Calculated properties

Task: estimate the PET-MAD-S 1.6 (machine-learned potential) result for Ta<sub>3</sub>MoC<sub>4</sub> (Pm-3m, cubic).
Answer: atomic volume 10.9 Å³ per atom

Task: estimate the SevenNet-0 (machine-learned potential) result for NbV<sub>5</sub>Ni<sub>2</sub> (P-4m2, tetragonal).
Answer: atomic volume 13.5 Å³ per atom

Task: estimate the MACE-MPA-0 (machine-learned potential) result for RbSbS<sub>2</sub> (P-1, triclinic).
Answer: atomic volume 32.2 Å³ per atom
In the lab, RbSbS2 (P1) shows a volume of 29.52 Å³/atom (diffraction).

Task: estimate the PET-OMat-S (machine-learned potential) result for Pt<sub>4</sub>NiAl<sub>4</sub>Co (Amm2, orthorhombic).
Answer: atomic volume 13.9 Å³ per atom

Q: What does LAK give for beta-hafnium?
A: The atomic volume is 23.5 Å³ per atom.
In experiments on Hf (P63/mmc), the volume is 22.35 Å³/atom (diffraction).

Q: What does PET-OMat-S (machine-learned potential) give for PuSi (plutonium monosilicide) (Pnma, orthorhombic)?
A: The atomic volume is 21.6 Å³ per atom.
Experiment gives it a volume of 21.85 Å³/atom (diffraction).

Task: estimate the DFT (PBEsol) result for KLiMgO<sub>2</sub> (C2/m, monoclinic).
Answer: atomic volume 12.9 Å³ per atom

Q: What does PET-OMat-S (machine-learned potential) give for monoclinic ordered Al0.25In0.25Ga0.5P0.75Sb0.25 (Pm)?
A: The atomic volume is 24.3 Å³ per atom.